When monoclinic Cs₂CaCd₂S₄ (space group C2/m, monoclinic) is calculated with r2SCAN+SOC, the effective mass of electrons is 0.31 mₑ.
We ran EAM (force field) on Co2Pt2Fe (space group Imm2) and found that its B0 is 198 GPa.
We ran DFT-PBEsol on IrMn (space group P4/mmm) and found that its cell length a is 2.660 Å, its cell length c is 3.579 Å, its D_calc is 16.20 g/cm^3, its average nearest-neighbor distance ⟨dNN⟩ is 2.596 Å, its shortest Mn nearest-neighbour distance is 2.596 Å and its longest Mn bond length in the first coordination shell is 2.660 Å. Experiment gives IrMn (P4/mmm) a = 2.726, c = 3.643 Å (diffraction).
We ran SOGGA11 on tetragonal CaFe₂B₂ (space group I4/mmm, tetragonal) and found that its net magnetization is 0.00 μB/atom.
We ran DFT-r2SCAN on tetragonal Pb₂Lu₂O₅ (space group P4/mmm, tetragonal) (same cell size and shape as Ba₂Lu₂O₅) and found that its effective mass of electrons is 0.30 mₑ.
When monoclinic C₁₀H₈I₂N₂Pt (space group C2/c, monoclinic) (P = 1 GPa) is calculated with HSE06+D3 (remark: doubtful), the harmonic mean of the directional hole effective masses is 2.611 mₑ.
When cubic Ag₃SO₄F (space group P4̄3m, cubic) is calculated with DD-RSH-CAM, the computed direct band gap is 5.766 eV.
We ran DFT-PBEsol on rhombohedral Pb₂Sn₂MgS₅ (space group R3m, rhombohedral) (P = 2 GPa) and found that its DOS near EF (about ±0.2 eV) is 0.032 states/eV per atom.